Benchmark for Bi13O20 (I23)

Lattice constant a
- calculated, DFT (PBE): 10.47 Å
- calculated, r2SCAN meta-GGA: 10.32 Å
- measured: 10.25 Å (diffraction)

Volume
- calculated, r2SCAN meta-GGA: 16.66 Å³/atom
- calculated, r2SCAN+rVV10: 16.26 Å³/atom
- calculated, HSE06 hybrid DFT: 16.8 Å³/atom
- measured: 16.32 Å³/atom (diffraction)